Task: estimate the HSE result for lead bromide (Pnnm).
Answer: calculated band gap Eg 3.3 eV
In experiments on PbBr2 (Pnma), the band gap is 4.1 eV (8 K, two-photon excitation spectroscopy).

Task: estimate the HSE result for ZnBeSi2O6 (R-3).
Answer: calculated band gap Eg 6.1 eV

Task: estimate the r²SCAN+rVV10 result for Cs2SiP2 (Ibam).
Answer: calculated band gap Eg 1.6 eV

Q: What does HSE give for LiLuS2 (R-3m)?
A: The calculated band gap Eg is 3.0 eV.

Q: What does DD-RSH-CAM with spin-orbit coupling give for cadmium silicon arsenide (Pna21)?
A: The calculated band gap Eg is 1.7 eV.
Experiment gives CdSiAs2 (chalcopyrite, I-42d) a band gap of 1.6 eV (298 K).

Q: What does r²SCAN give for Nb4CuBe (P4/mcc)?
A: The calculated band gap Eg is 0.0 eV.

Task: estimate the HSE result for IrGeAs (Pmn21).
Answer: calculated band gap Eg 0.3 eV

Task: estimate the HSE result for PbHg2I6 (P1).
Answer: calculated band gap Eg 2.3 eV

Task: estimate the HSE result for RaSn2P2 (P42mc).
Answer: calculated band gap Eg 1.6 eV

Task: estimate the HSE result for SD-Li2PO2N.
Answer: calculated band gap Eg 7.7 eV

Task: estimate the HSE result for CaHfO3 (Cmcm).
Answer: calculated band gap Eg 4.7 eV

Q: What does HSE give for AcZn3N3 (P63/mmc)?
A: The calculated band gap Eg is 1.5 eV.

Q: What does PBE0 give for Zr3TiGe2O12 (C2)?
A: The calculated band gap Eg is 5.9 eV.

Q: What does HSE give for YCuS2 (P3m1)?
A: The calculated band gap Eg is 2.4 eV.

Task: estimate the r²SCAN result for MgPt2Bi3 (R3m).
Answer: calculated band gap Eg 0.0 eV

Task: estimate the HSE result for YAB (YAB).
Answer: calculated band gap Eg 7.4 eV
Experimentally, it has an optical gap of 7.5 eV (ultraviolet transmission cutoff).

Q: What does HSE give for calcium scandate (Pnma)?
A: The calculated band gap Eg is 5.2 eV.

Q: What does HSE give for lanthanum metaborate (Pca21)?
A: The calculated band gap Eg is 7.3 eV.

Task: estimate the r²SCAN+rVV10 result for K2TlF3 (I4/mmm).
Answer: calculated band gap Eg 3.3 eV

Task: estimate the r²SCAN+D4 result for Bi2AlSe4Br (C2/m).
Answer: calculated band gap Eg 1.7 eV

Q: What does HSE give for ordered BiI0.5Br0.5 (C2/m)?
A: The calculated band gap Eg is 1.0 eV.
As measured, BiI0.5Br0.5 (alloy, C2/m) has a band gap of 0.1 eV (77 K, laser ARPES on cleaved).

Q: What does HSE give for Na2TaSbO6 (P21/c)?
A: The calculated band gap Eg is 3.8 eV.

Q: What does r²SCAN+rVV10 give for CdInAsS (R3m)?
A: The calculated band gap Eg is 0.5 eV.

Q: What does HSE give for sodium iodate (Pnma)?
A: The calculated band gap Eg is 5.1 eV.

Q: What does HSE give for RaB2S4 (I422)?
A: The calculated band gap Eg is 3.6 eV.

Q: What does HSE give for Rb2ScNpO6 (Fm-3m)?
A: The calculated band gap Eg is 2.8 eV.

Q: What does HSE give for elpasolite Cs2LiLuCl6?
A: The calculated band gap Eg is 6.7 eV.

Q: What does HSE give for K2P3 (Fmmm)?
A: The calculated band gap Eg is 1.3 eV.

Q: What does HSE give for GeSi2O6 (C2)?
A: The calculated band gap Eg is 6.6 eV.

Task: estimate the evGW0 result for RhBO3 (R-3c).
Answer: calculated band gap Eg 3.1 eV

Task: estimate the r²SCAN result for NaLaNb4O12 (P2).
Answer: calculated band gap Eg 2.9 eV

Q: What does r²SCAN+rVV10 give for Sr2H2IBr (P21/m)?
A: The calculated band gap Eg is 3.9 eV.